First-principles data

With r2SCAN meta-GGA, we obtain for Al2As6Ga5Sb (R3m) (+3% [11-20] uniaxial strain) (remark: without LO-TO splitting) an ω_max(Γ) of 375 1/cm.
Calculations on CoGeMnTi (F-43m) with HSE06 hybrid DFT (remark: without LO-TO splitting) yield an ω_max(Γ) of 316 1/cm.
Calculations on GaIrRhSc (F-43m) with WC (remark: without LO-TO splitting) yield an ω_max(Γ) of 274 1/cm.
With PET-OMat-S (machine-learned potential), we obtain for Ag7Ni (Fm-3m) (remark: without LO-TO splitting) an ω_max(Γ) of 183 1/cm.
With HSE06 hybrid DFT, we obtain for RbF2 (I4/mmm) (remark: without LO-TO splitting) an ω_max(Γ) of 429 1/cm.
Calculations on chalcopyrite copper gallium sulfide (I-42d) (-3% [110] uniaxial strain) with DFT-LDA (remark: without LO-TO splitting) yield an ω_max(Γ) of 378 1/cm. In experiments on unstrained CuGaS2 (chalcopyrite, I-42d), the highest zone-centre phonon is 372 cm⁻¹ (Raman spectroscopy).
With DFT (PBEsol), we obtain for Br6InK2Tl3 (C2) (biaxial ε∥ = +1%, (001) plane) (remark: without LO-TO splitting) an ω_max(Γ) of 121 1/cm.
Calculations on B2CrRe (Amm2) with HSE06 hybrid DFT (remark: without LO-TO splitting) yield an ω_max(Γ) of 784 1/cm.